Computed values

When VTa9O25 (I-4) is calculated with r²SCAN+U, the electronic part of the relative permittivity (ε_el) is 4.73, the frequency of the lowest-lying optic mode at the zone centre is 28 cm^-1, the top of the phonon spectrum at Γ with the LO–TO correction applied is 1030 cm^-1, the frequency of the softest polar mode is 28 cm^-1 and the static birefringence is 1.55.
As measured, BaZnOS (Cmcm) has a band gap of 3.9 eV (powder, diffuse reflectance). We ran HSE06 hybrid DFT on BaZnOS (Cmcm) and found that its computed bandgap energy is 3.41 eV.
When mitrofanovite Pt3Te4 (spin-orbit: if heavy) is calculated with Ziman's formula (on r²SCAN's electron-phonon coupling, with PBEsol's spin-orbit correction), the phonon-limited TCR at 300 K (r2SCAN, including any SOC correction) is 0.348 % per K.
We ran r2SCAN meta-GGA on a (100)-oriented surface of Fe2SrO4 (P21) and found that its ionization potential (IP) is 4.24 eV.
We ran perturbation theory (r²SCAN) on CdMgSb4 (F222) (temperature: 600, bands: hse06, carriers: holes, doping: 19) and found that its optical dielectric constant (AMSET input) is 15.6.
When nickel niobate (P21/c) is calculated with r²SCAN+U, the shear modulus μ is 71 GPa and the Young's modulus of elasticity is 186 GPa.
When the (10-10) surface of LiMnAlF6 (P321) is calculated with r²SCAN+U, the surface energy σ is 0.82 J/m^2.
We ran r2SCAN meta-GGA on the (112) surface of Mg2Si5As8 (P-4) and found that its surface energy σ is 0.45 J/m^2.
We ran r2SCAN meta-GGA on PdZnO2 (P42/mmc) and found that its volume is 12.2 A^3/atom.
When a (001)-oriented surface of AlBe4KAsP3 (Imm2) is calculated with r²SCAN+rVV10, the surface energy σ is 0.50 J/m^2.
When Cu2Be4SiO8 (P42/mcm) is calculated with r²SCAN+U, the highest magnetic moment on any atom is 0.66 μB, the saturation magnetisation μ_0M_s is 0.00 T and the ferromagnetic stabilization energy relative to the lowest competing magnetic order is -3 meV per magnetic atom.
When GdAlB2O6 (Ibam) (temperature: 300) is calculated with HSE06 hybrid DFT, the fractional four-phonon scattering rate Γ_4/Γ_tot of heat-carrying phonons at 300 K from the HSE06 Boltzmann transport equation (BTE) is 7.0 % and the phonon mean free path at which the normalized cumulative κ_L reaches 0.5 (BTE with HSE06, T = 300 K) is 21.8 nm.
We ran r²SCAN with the coupling to phonons on CuNb3 (P4/nmm) (spin-orbit: if heavy) and found that its electronic heat capacity coefficient calculated with r2SCAN, after any correction for spin-orbit interaction is 13.75 mJ/(mol K²).
When a (001)-oriented surface of CdCuAgSiSe4 (I-4) is calculated with r2SCAN meta-GGA, the surface energy σ is 0.27 J/m^2.
When Cd4SiAs4 (P21) (spin-paired calculation) is calculated with r²SCAN+rVV10, the volume is 24.3 A^3/atom.
We ran r2SCAN meta-GGA on the (101) surface of BaZnI4 (P21/c) (remark: perhaps lowered by a distortion) and found that its surface energy σ is 0.10 J/m^2.